First-principles data

| Crystal | Space group | Case | Theory | Remark | Result | lab value |
|---|---|---|---|---|---|---|
| Ti6AuGa5 | Immm | (001) surface, 5.9 Å film | r²SCAN+SOC | doubtful: it includes the strain energy of another functional's geometry | surface energy per unit area 1.68 J/m2 | - |
| Zr2TiGeO8 | Cmmm | (010) surface, 10.0 Å film | MACE-MPA-0 (machine-learned potential) | - | surface energy per unit area 0.87 J/m2 | - |
| KBaBi | P63/mmc | - | PET-MAD-S 1.6 (machine-learned potential) | - | c44 17.00 GPa; Hill-averaged Poisson ratio 0.233; longitudinal wave velocity of the polycrystalline aggregate 2.748 km/s; aggregate shear-wave velocity V_S 1.621 km/s; Debye temperature from elastic constants 155.3 K | - |
| EuCoGe3 | I4mm | - | DFT (PBEsol) | - | cell parameter a 4.242 Å; c lattice constant 9.771 Å; volumetric mass density 8.098 g/cc; mean nearest-neighbour distance 2.436 Å; shortest interatomic distance 2.244 Å | a = 4.319, c = 9.885 Å (BaNiSn3-type tetragonal, single crystal, x-ray diffraction) |
| SrRuGe3 | I4mm | - | r²SCAN+SOC | - | calculated VBM–CBM gap 0.00 eV | - |
| Ti3Se5 | P-1 | neutral Ti vacancy (site 3 of 4), 32-atom cell | r²SCAN-L | - | DOS near E_F (about ±0.4 eV) 0.567 states/eV per atom | - |
| Ag2CdGeS4 | Pmn21 | Bi substituting for Cd, 1 in 4 | DFT (r2SCAN) | - | total spin moment per cell 1 μ_B; maximum atom-resolved spin moment 0.306 μ_B | - |
| Na2Li2PbSb2(0001) surface | R-3m | 8.4 Å thick film | DFT (PBEsol) | - | calculated lowest direct band-gap energy E_dir 0.851 eV | - |